cubic perovskite barium zirconate, -1% (111) biaxial strain
functional: PBEsol
theoretical min. direct gap: 3.236 eV
experiment: unstrained BaZrO3 (cubic perovskite, Pm-3m): smallest direct gap 4.86 eV (UV-visible transmittance)

GaAl$_2$BN$_4$ in Pmm2
functional: LDA
remark: doubtful: it includes the strain energy of another functional's geometry
ΔE$_f$: -0.75 eV/atom

Sn$_2$Si$_3$Ge$_5$ in I$\bar{4}$m2
functional: LAK
ΔE$_f$: 0.10 eV/atom

half-Heusler IrMnSb, +0.75% (111) biaxial strain
functional: PBEsol
net spin moment: 1.01 Bohr magnetons per atom
experiment: unstrained IrMnSb (C1_b half-Heusler, F-43m): saturation moment per atom 1.27 μB

Zn$_4$HfSiO$_8$ in I$\bar{4}$
functional: r²SCAN
ΔE$_f$: -2.28 eV/atom

B2 AlRu in Pm-3m
functional: PBE
DOS within ~0.2 eV of E$_F$: 0.823 states/eV per atom
Fermi-surface average of v$_F$: 5.379 10⁵ m/s
G$_{Hill}$: 107.8 GPa
Hill Young's modulus E$_H$: 275.2 GPa
elastic constant C$_{11}$: 319.8 GPa
elastic constant C$_{12}$: 147.0 GPa
experiment: shear modulus 106 GPa (polycrystal, experimental column of Table 8), Young's modulus 267 GPa

Cd2Zn2Se3Te in Cm, -1.5% biaxial strain in the (001) plane
functional: r²SCAN
total energy per atom referenced to zero strain: 3.016 meV per atom
mean biaxial stress (tension positive): -1.107 GPa

BiSb$_3$Se$_2$Te$_4$, 2D sheet
functional: HSE06@PBE
theoretical electronic band gap: 1.03 eV

titanium niobium sulfide (TiNbS$_4$) in P$\bar{4}$m2
functional: PBE
net spin moment: 0.16 Bohr magnetons per atom

VWN2 in Imm2
functional: PBE
volume: 9.5 Å³/atom

Li$_3$Co$_4$O$_4$F$_3$ in I4/mmm, -1% (001) biaxial strain
functional: PET-OMat-S (machine-learned potential)
total energy per atom referenced to zero strain: 1.444 meV per atom
mean biaxial stress (tension positive): -2.520 GPa

Hg2Ga in P-62m
functional: SevenNet-l3i5 (machine-learned potential)
elastic constant C$_{11}$: 28.58 GPa
elastic constant C$_{12}$: 31.24 GPa
elastic constant C$_{13}$: 24.55 GPa
elastic constant C$_{33}$: 22.37 GPa
elastic constant C$_{44}$: -0.64 GPa